| formula | symmetry | system | expt. | method | remark | atomic volume [Å^3/atom] |
|---|---|---|---|---|---|---|
| Cu1 Mg1 Zn1 | Imma | +3% [100] uniaxial strain | - | SevenNet-0 (machine-learned potential) | - | 15.5 |
| C5 Hf1 Nb5 | Cm | - | - | PBEsol | - | 12.2 |
| As1 B1 In1 Sb1 | R3m | P = 3 GPa | - | PBEsol | - | 19.9 |
| Ge1 S2 Sn4 Te3 | I4mm | P = 0.5 GPa | - | r²SCAN | - | 28.7 |
| ordered In0.5Al0.5N | P3m1 | - | - | RPBE | - | 13.4 |
| Nb3V2N5 | R-3m | at 6 GPa | - | PBEsol | - | 9.5 |
| Au2 Ti1 | I4/mmm | - | volume 16.74 Å³/atom (diffraction) | MACE-MPA-0 (machine-learned potential) | - | 17.2 |
| WC-type MoN | P-6m2 | - | MoN (P63mc): volume 10.01 Å³/atom (diffraction) | r²SCAN | - | 10.1 |
| Al2 Bi1 La1 O6 | P4_2/mcm | - | - | PET-OMat-S (machine-learned potential) | - | 11.1 |
| C7 Ge1 | P-43m | -0.5% biaxial strain parallel to (001) | - | PBEsol | - | 7.0 |
| ZrTaSiGe | Pmm2 | +1% biaxial strain in the (010) plane | - | PBEsol | - | 17.2 |
| 3R-MoSSe | R3m | - | - | LDA | - | 18.3 |
| ordered Sc0.6In0.4N | Immm | P = 10 GPa | - | LDA | - | 10.9 |
| B3 ZnO | - | - | ZnO (P63mc): volume 11.90 Å³/atom (293 K, diffraction) | rev-vdW-DF2 | - | 12.1 |
| B2NP | P-4m2 | - | - | MACE-MPA-0 (machine-learned potential) | doubtful: it relaxed to a cell whose proportions differ from the given one's by over 8% | 8.8 |
| Ge1 N8 Si2 Sn3 | Pm | +1% biaxial strain parallel to (001) | - | PBEsol | - | 13.6 |